DFT results

ordered Cd0.2Hg0.8Te [I-4m2] by PBE (remark: doubtful) → single-crystal elastic constant C44 17.28 GPa, νH 0.341, isotropic aggregate VP 2.684 km/s, S-wave velocity of the polycrystalline material 1.318 km/s, Debye temperature (elastic) 132.5 K
Mn2FeNi [P4mm] by PET-OMat-S (machine-learned potential) → compression modulus 108 GPa
HfGeSi2O8 [Pmmm] by MACE-MPA-0 (machine-learned potential) → formation energy from the elements -2.59 eV/atom
ordered Hf0.5Ti0.5Te2 [P-3m1], Bi_{Hf} defect, sublattice concentration 1/4 by PBE+D3(BJ) → substitution energy 3.13 eV
Ga2PSb [Pmn21], (100) surface, 4.1 Å film by PBE+D3(BJ) → ionisation energy 5.37 eV
ordered AlAs0.375P0.125Sb0.5 [I-4m2] by PBEsol → hole eff. mass (directional harmonic avg.) 0.199 m₀, G_VRH 33.76 GPa, E_VRH 85.94 GPa, highest Γ-point phonon frequency of the simulation cell 368.9 cm⁻¹, Al2AsSb–Al2PSb mixing energy (P-4m2 endmembers as reference) 1.292 meV/atom, νH 0.273
PtHg2 [P4/mmm], Ag_{Pt} defect, sublattice concentration 1/8 by PET-OMat-S (machine-learned potential) → substitution energy 0.47 eV
H2NiO2 [P-3m1] by HSE03 → highest spin moment of any atom 1.726 μB [observed: ordered moment = 2 μB (beta, brucite type, powder, for Ni, neutron diffraction)]
Cs6AuCuO2 [P-6m2], neutral V_{Cs} defect (site 2 of 2), cell size N_atoms = 30 by PBEsol → average outward movement of the atoms coordinating the defect site 0.209 Å, largest displacement of a host atom 0.572 Å
rutile SnO2 [P42/mnm], (100) surface, 7.2 Å film by PBEsol → nearest-neighbor distance averaged over all atoms 2.024 Å, slab thickness d between the centres of the outermost atoms 6.868 Å, shortest interatomic distance d_min 2.005 Å
Ba2LiOsO6 [Fm-3m] by PBE → unit cell dimension a 8.182 Å [observed: a = 8.105 Å (diffraction)]
Pt3Se4Te2(010) slab [C2/m], 3.9 Å thick by PBE → density of electronic states g(E) within roughly 0.2 eV on either side of the Fermi level 0.224 states/eV per atom